Calculated properties

r2SCAN run on CaCdSn₂O₆ in #44, in the CaMgSn₂O₆ lattice (remark: without LO-TO splitting) finished: highest-frequency Γ mode without LO–TO splitting = 790 cm-1
r2SCAN+D4 run on Be₂CuInS₄ in #121 (remark: without LO-TO splitting) finished: highest-frequency Γ mode without LO–TO splitting = 554 cm-1
r2SCAN run on fergusonite LaNbO4 in C2/c (remark: without LO-TO splitting) finished: highest-frequency Γ mode without LO–TO splitting = 803 cm-1 [experiment: highest zone-centre phonon 803.4 cm⁻¹ (monoclinic fergusonite, powder, 300 K, Raman spectroscopy)]
PBEsol run on Al₂CO in #115, -1% (001) biaxial strain (remark: without LO-TO splitting) finished: highest-frequency Γ mode without LO–TO splitting = 812 cm-1
MACE-MPA-0 (machine-learned potential) run on TaPd₂Pt in #123 (remark: without LO-TO splitting) finished: highest-frequency Γ mode without LO–TO splitting = 208 cm-1
LDA run on LaAl in #221 (remark: without LO-TO splitting) finished: highest-frequency Γ mode without LO–TO splitting = 201 cm-1
PBEsol run on Sn₄SSe₃ in #166, uniaxial [11̄00] strain of -3.6% (remark: without LO-TO splitting) finished: highest-frequency Γ mode without LO–TO splitting = 203 cm-1
r2SCAN run on MoAl in #227 (remark: without LO-TO splitting) finished: highest-frequency Γ mode without LO–TO splitting = 363 cm-1
PET-OMat-S (machine-learned potential) run on Si₅Ge₃Sn₂ in #160, under 2 GPa pressure (remark: without LO-TO splitting) finished: highest-frequency Γ mode without LO–TO splitting = 482 cm-1
BEEF-vdW run on Hg₃SeTe₂ in #119 (remark: without LO-TO splitting) finished: highest-frequency Γ mode without LO–TO splitting = 132 cm-1
PBEsol run on TiCrSn2O8 in Immm (remark: without LO-TO splitting) finished: highest-frequency Γ mode without LO–TO splitting = 770 cm-1
PET-OMat-S (machine-learned potential) run on Ca₂Pb in #225 (remark: without LO-TO splitting) finished: highest-frequency Γ mode without LO–TO splitting = 155 cm-1
PBEsol run on B₂PAs in #115, under 12 GPa pressure (remark: without LO-TO splitting) finished: highest-frequency Γ mode without LO–TO splitting = 812 cm-1
r2SCAN run on Fe₄Ga₃ in #139 (remark: without LO-TO splitting) finished: highest-frequency Γ mode without LO–TO splitting = 267 cm-1
PET-OMAD-S (machine-learned potential) run on AgIn₂ in #225 (remark: without LO-TO splitting) finished: highest-frequency Γ mode without LO–TO splitting = 127 cm-1
r2SCAN run on CoIrAg in I4mm (remark: without LO-TO splitting) finished: highest-frequency Γ mode without LO–TO splitting = 241 cm-1
PBEsol+D3(BJ)-ATM run on Cs₂NaInH₆ in #225, under 1.5 GPa pressure (remark: without LO-TO splitting) finished: highest-frequency Γ mode without LO–TO splitting = 1419 cm-1
r2SCAN run on Lu4SnC2P in P-6m2 (remark: without LO-TO splitting) finished: highest-frequency Γ mode without LO–TO splitting = 512 cm-1
r2SCAN run on Ba₂La₂O₂S₃ in #12 (remark: without LO-TO splitting) finished: highest-frequency Γ mode without LO–TO splitting = 526 cm-1
HSE06 run on CaPdSiN in #129 (remark: without LO-TO splitting) finished: highest-frequency Γ mode without LO–TO splitting = 1027 cm-1
PBEsol+SOC run on PtZn₂ in #164 (remark: without LO-TO splitting) finished: highest-frequency Γ mode without LO–TO splitting = 207 cm-1
PBEsol run on Au₂Ag in #71 (remark: without LO-TO splitting) finished: highest-frequency Γ mode without LO–TO splitting = 144 cm-1
r2SCAN run on Ge4S2SeTe in Cm, at 1.5 GPa (remark: without LO-TO splitting) finished: highest-frequency Γ mode without LO–TO splitting = 274 cm-1
HSE06 run on MnSc2O in R3m (remark: without LO-TO splitting) finished: highest-frequency Γ mode without LO–TO splitting = 361 cm-1
PBEsol run on HgZnSn₂As₄ in #82, in the HgZnSn₂Sb₄ lattice (remark: without LO-TO splitting) finished: highest-frequency Γ mode without LO–TO splitting = 168 cm-1
PET-OMAD-S (machine-learned potential) run on SrCaO2 in P4/mmm, at 6 GPa (remark: without LO-TO splitting) finished: highest-frequency Γ mode without LO–TO splitting = 396 cm-1
r2SCAN run on Zr₄BN₃ in #221 (remark: without LO-TO splitting) finished: highest-frequency Γ mode without LO–TO splitting = 570 cm-1
r2SCAN run on Ba₂MgCu in #160 (remark: without LO-TO splitting) finished: highest-frequency Γ mode without LO–TO splitting = 211 cm-1
HSE06 run on GaTaO₄ in #216 (remark: without LO-TO splitting) finished: highest-frequency Γ mode without LO–TO splitting = 1069 cm-1
PBEsol run on matlockite-type BaFCl in P4/nmm, +2.4% shear strain between [001] and [110] (remark: without LO-TO splitting) finished: highest-frequency Γ mode without LO–TO splitting = 283 cm-1
r2SCAN run on TiS in P63/mmc (remark: without LO-TO splitting) finished: highest-frequency Γ mode without LO–TO splitting = 346 cm-1
PET-OMat-S (machine-learned potential) run on HgAuBi2As2 in Pm (remark: doubtful: this method may have relaxed the cell to another structure than the given one; without LO-TO splitting) finished: highest-frequency Γ mode without LO–TO splitting = 159 cm-1